First-principles data

| crystal | space group | system | functional | result | expt. |
|---|---|---|---|---|---|
| Lu6MnAs2 | P-62m | - | r2SCAN | volume 23 Å³ per atom | - |
| GaHg2CsTe4 | I222 | - | PBEsol | mean electron effective mass 0.21 electron masses | - |
| Fe4HfSrGe4 | C2/m | - | SCAN | net magnetic moment 0.9 μB per atom | - |
| CuAuAgSn2 | P3m1 | - | PBEsol | density of states within about 0.2 eV of the Fermi level 0.425 states/eV per atom | - |
| Al2Ga3Ti3 | Pmmm | - | HSEsol | lowest optical phonon at the zone centre (negative if imaginary) 121.4 cm⁻¹ | - |
| PtCoMnHf | Pmmm | +1% equibiaxial strain in (001) | optB86b-vdW | density of states within about 0.2 eV of the Fermi level 0.670 states/eV per atom; mean Fermi velocity 3.480 10⁵ m/s; spin polarisation near the Fermi level -62.31 %; largest spin moment on one atom 3.045 μB | - |
| ZrSnSe2S2 | P-4 | - | r2SCAN | lattice constant a 5.943 Å; lattice constant c 10.65 Å; density 3.813 g/cm³; mean distance to the nearest neighbour 2.466 Å; shortest distance from S to its first shell of neighbours 2.407 Å; longest distance from S to its first shell of neighbours 2.423 Å | - |
| Co3Pt2 | P-3m1 | - | SevenNet-0 (machine-learned potential) | elastic constant C11 -297.0 GPa; elastic constant C12 650.3 GPa; elastic constant C13 74.99 GPa; elastic constant C33 303.5 GPa; elastic constant C44 -257.3 GPa | - |
| Ga6CoLa | P4/mmm | - | HSE03 | density of states within about 0.2 eV of the Fermi level 0.317 states/eV per atom | - |
| PtRh4Ti5 | P4/mmm | - | PET-OMat-S (machine-learned potential) | bulk modulus 184 GPa | - |
| IrSr2H5 | I4mm | - | PBEsol | formation energy -0.6 eV per atom | - |
| α-GaAgO2 | R-3m | - | r2SCAN | bulk modulus 161 GPa | bulk modulus 172 GPa (delafossite, powder, high-pressure X-ray diffraction) |